DFT results

Within AM05, HfZrMo4O16 in C2 is found to have an electron effective mass of 1.56 electron masses.

Within DFT-PBEsol, ordered Fe$_{2}$Ga$_{0.5}$Al$_{2.5}$ in P4/mmm, #123 (AFM stacking of FM (100) layers) is found to have a volume of 12.2 Å³ per atom.

Within PET-OMat-S (machine-learned potential), ordered Sn$_{0.5}$Ge$_{0.5}$Se in R-3m, #166 is found to have a volume of 25.2 Å³ per atom.

Cu2Al3 in P-3m1 was studied in WC, where its computed band gap equals 0.00 eV.

Within DFT-PBEsol, PtCo$_{4}$Ni$_{3}$ in Pmm2, #25 is found to have a lattice constant a of 2.525 Å, a lattice constant b of 3.506 Å, a lattice constant c of 10.03 Å, a density of 11.36 g/cm³, a mean distance to the nearest neighbour of 2.418 Å and a shortest distance from Pt to its first shell of neighbours of 2.525 Å.

Within DFT-PBEsol, CoPdNi$_{4}$ in C2/m, #12 (-3% strain applied along the [100] axis) is found to have a longest distance from Pd to its first shell of neighbours of 2.561 Å and a mean transverse strain of 1.198 %.

MgSb$_{2}$O$_{6}$ (magnesium antimonate) in P-31m, #162 was studied in HSE12, where its computed smallest direct gap equals 4.855 eV. Experiment gives MgSb2O6 (P42/mnm) an optical gap of 4.3 eV (powder, optical).

Ti$_{2}$Si$_{2}$O$_{7}$ in C2/m, #12 was studied in vdW-DF-cx, where its density of states within about 0.4 eV of the Fermi level equals 0.460 states/eV per atom, its spin polarisation near the Fermi level equals 74.67 % and its largest spin moment on one atom equals 0.887 μB.

Within DFT-PBEsol, Na$_{2}$H$_{4}$InO$_{4}$Cl in P4/nmm, #129 is found to have a formation energy of -1.39 eV per atom.

Within PBEsol+SOC, Ni$_{3}$Co$_{3}$Ga$_{2}$ in Pmmm, #47 is found to have a magnetic moment of 0.59 μB per atom.

Within DFT-r2SCAN, CsCl-type CoSi in Pm-3m (+1% uniaxial strain along [111], other dimensions held) is found to have a density of states within about 0.2 eV of the Fermi level of 0.410 states/eV per atom, a mean Fermi velocity of 3.007 10⁵ m/s, a spin polarisation near the Fermi level of -56.14 %, a largest spin moment on one atom of 0.980 μB, an energy relative to the unstrained cell of -0.585 meV/atom and a uniaxial stress, positive in tension of 3.458 GPa.

KLaAs in Imm2, #44 (under an applied pressure of 6 GPa) was studied in DFT-r2SCAN, where its lattice constant a equals 4.357 Å, its lattice constant b equals 4.646 Å, its lattice constant c equals 16.34 Å, its density equals 5.080 g/cm³ and its mean distance to the nearest neighbour equals 3.032 Å.

Sc$_{4}$InSeS$_{2}$ in P2/m, #10 was studied in SevenNet-l3i5 (machine-learned potential), where its shear modulus (Hill average) equals 34.90 GPa, its Young's modulus (Hill average) equals 92.63 GPa, its Poisson's ratio (Hill average) equals 0.327, its longitudinal speed of sound in a polycrystal equals 5.503 km/s, its transverse speed of sound in a polycrystal equals 2.789 km/s and its elastic Debye temperature equals 341.5 K.

Within DFT-HSE06, Rh4Pt6NiRu in P-1 is found to have a density of states within about 0.4 eV of the Fermi level of 0.676 states/eV per atom, a spin polarisation near the Fermi level of -5.31 % and a largest spin moment on one atom of 1.831 μB.

Within HSE06+D3, C$_{4}$H$_{7}$BrINS$_{2}$ in Cc, #9 (-1.5% strain applied along the [100] axis) is found to have a volume of 14.6 Å³ per atom. Measurements on unstrained C4H7BrINS2 (Cc) find a volume of 14.56 Å³/atom (293 K, diffraction).

Within r2SCAN+D3(BJ), In$_{3}$Se$_{4}$ in R-3m, #166 (under an applied pressure of 2 GPa) is found to have a density of states within about 0.2 eV of the Fermi level of 0.152 states/eV per atom.